| formula | symmetry | system | measured | functional | remark | result |
|---|---|---|---|---|---|---|
| In2Al2N3As | Pmm2, No. 25 | - | - | SevenNet-l3i5 (machine-learned potential) | doubtful: it relaxed to a cell whose proportions differ from the given one's by over 8% | volume 15.5 Å3/atom |
| Y4AsP2Se | P2/m, No. 10 | -1.5% biaxial strain in the (001) plane | - | PET-OMat-S (machine-learned potential) | - | strain energy 4.781 meV per atom; average in-plane normal stress (+ tensile, − compressive) -2.201 GPa |
| Zr2CO | R-3m, No. 166 | at 6 GPa | - | hybrid DFT (HSE06) | - | mean density of states in a window of roughly ±0.2 eV centred on E_F 0.231 states/eV per atom; mean magnitude of the group velocity on the Fermi surface 7.776 10⁵ m/s |
| LiAgO | F-43m | - | - | SOGGA | - | ΔE_f -0.62 eV atom⁻¹ |
| YCu2Al3 | P6/mmm, No. 191 | +3% shear strain between [0001] and [11-20] | - | DFT-PBEsol | - | mean density of states in a window of roughly ±0.2 eV centred on E_F 0.266 states/eV per atom; strain energy 3.809 meV per atom; shear component of the stress tensor 2.512 GPa |
| CH4 | C2/c, No. 15 | at 8 GPa | - | HSE06+D3 | - | calculated bandgap 9.93 eV |
| TiRh | Cmmm, No. 65 | - | TiRh (phase not stated): formation enthalpy = -143 kJ/mol (calorimetry at 1400 K, high-temperature mixing calorimetry) | optB88-vdW | - | ΔE_f -0.77 eV atom⁻¹ |
| Sr2SnSe3 | P-3m1, No. 164 | - | - | DFT-PBEsol | doubtful | static dielectric constant κ 27.9 |
| BaPtZnIn | R3m | -0.75% uniaxial strain along [0001] | - | HSE12s+SOC | - | calculated bandgap 0.00 eV |
| Mg6GeO8 | Fm-3m, No. 225 | - | - | TASK | doubtful | m_h* (harmonic average over directions) 1.407 m_0 |
| YLu2F3Br6 | C2/m, No. 12 | -0.5% uniaxial strain along [001] | - | HSE06+D3(BJ) | - | calculated bandgap 4.85 eV |
| TaNbWMo3 | Pm, No. 6 | - | - | DFT (r2SCAN) | - | calculated density 12.62 g cm⁻³; mean nearest-neighbour distance 2.751 Å; length of lattice vector a 4.524 Å; b 3.195 Å; unit-cell edge length c 7.152 Å; conventional-cell β 108.4 degrees |
| Ni4Ga4SiGe | C2/m | - | - | DFT (r2SCAN) | - | mean density of states in a window of roughly ±0.4 eV centred on E_F 0.276 states/eV per atom; ω_max(Γ) of the simulation cell 360.5 cm⁻¹; energy of mixing ΔE_mix (reference states: Ni2Ga2Ge and Ni2Ga2Si, both in space group P-3m1) 0.980 meV per atom |
| CaInI3 | Cmcm, No. 63 | - | - | DFT-PBEsol | - | ω_max(Γ) of the simulation cell 191.5 cm⁻¹ |
| HfNbAsP | P-6m2, No. 187 | on the lattice of HfZrAsP | - | OFR2 | - | mean density of states in a window of roughly ±0.2 eV centred on E_F 0.492 states/eV per atom |
| MoSiGe | P3212, No. 153 | - | - | hybrid DFT (HSE06) | - | volume 14.0 Å3/atom |
| HfO2 | Pca21 | -1% uniaxial strain along [010] | unstrained HfO2 (monoclinic, P21/c): smallest direct gap = 5.61 eV (powder, 300 K, diffuse reflectance) | hybrid DFT (HSE06) | - | calculated lowest direct band-gap energy E_dir 6.263 eV |
| ScPO4 | P21/c, No. 14 | - | ScPO4 (I41/amd): volume = 10.43 Å³/atom (diffraction) | DFT (LDA) | - | volume 9.0 Å3/atom |
| CoIr3Sb4Se4 | R3, No. 146 | - | - | BLYP+U | - | electron effective mass m* 0.48 m_0 |
| Y3HfZn4 | P4/mmm, No. 123 | on the lattice of Sc3HfZn4 | - | r2SCAN+SOC | - | calculated bandgap 0.00 eV |
| EuMg2Ag | Cmcm, No. 63 | - | - | PBEsol+SOC | - | mean density of states in a window of roughly ±0.4 eV centred on E_F 1.671 states/eV per atom; maximum local spin moment 6.538 μB; largest single-atom μ_orb (magnitude) 0.348 μB |
| SnBiO2Cl | I4mm, No. 107 | - | - | r2SCAN+rVV10 | - | calculated density 7.046 g cm⁻³; mean nearest-neighbour distance 2.436 Å; length of lattice vector a 3.867 Å; unit-cell edge length c 12.46 Å; mean bond length between the Cl site and its 21 nearest neighbours 3.598 Å |
| Ba2SrRuO6 | I4/m, No. 87 | - | - | r2SCAN+D3(BJ) | not the ground state | net magnetic moment μ 0.20 μ_B/atom |
| MgIn3Ga2O8 | Imm2, No. 44 | - | - | MACE-MPA-0 (machine-learned potential) | - | isotropic shear modulus μ (Hill approximation) 55.30 GPa; isotropic Young's modulus in the Voigt–Reuss–Hill (VRH) scheme 145.3 GPa; ω_max(Γ) of the simulation cell 548.6 cm⁻¹; energy of mixing ΔE_mix (reference states: MgGa5O8 and MgIn5O8, both in space group F-43m) 14.26 meV per atom; Poisson's ratio (Voigt–Reuss–Hill average) 0.314; longitudinal wave velocity of the polycrystalline aggregate 5.838 km/s |